First-principles data

Measurements on unstrained YZn (Pm-3m) find a C11 of 94 GPa, a C12 of 46.5 GPa (single crystal, single-crystal measurement) and a C44 of 47.3 GPa (single crystal, single-crystal measurement).
Task: estimate the MACE-MPA-0 (machine-learned potential) result for YZn in Pm-3m (on the lattice of LaZn).
Answer: polycrystalline shear modulus in the Voigt-Reuss-Hill approximation 21.63 GPa, Hill-averaged Young's modulus 52.29 GPa, elastic modulus C11 55.45 GPa, elastic modulus C12 17.14 GPa, elastic modulus C44 23.47 GPa and polycrystalline Poisson's ratio ν (Hill average) 0.209

Task: estimate the MACE-MPA-0 (machine-learned potential) result for Zn₄SeTe₃ in #115.
Answer: polycrystalline shear modulus in the Voigt-Reuss-Hill approximation 21.24 GPa, Hill-averaged Young's modulus 55.47 GPa, elastic modulus C11 81.51 GPa, elastic modulus C12 22.46 GPa, elastic modulus C13 39.04 GPa and elastic modulus C33 64.32 GPa

Task: estimate the CHGNet 0.3.0 (machine-learned potential) result for antiperovskite Sr₃NBi.
Answer: polycrystalline shear modulus in the Voigt-Reuss-Hill approximation 7.49 GPa, Hill-averaged Young's modulus 20.85 GPa, elastic modulus C11 45.12 GPa, elastic modulus C12 25.93 GPa, elastic modulus C44 6.34 GPa and polycrystalline Poisson's ratio ν (Hill average) 0.393

Q: What does GGA-PBE give for Ge₇C in #156?
A: The polycrystalline shear modulus in the Voigt-Reuss-Hill approximation is 46.37 GPa, the Hill-averaged Young's modulus is 113.5 GPa, the elastic modulus C11 is 128.2 GPa, the elastic modulus C12 is 45.20 GPa, the elastic modulus C13 is 25.07 GPa and the elastic modulus C33 is 171.2 GPa.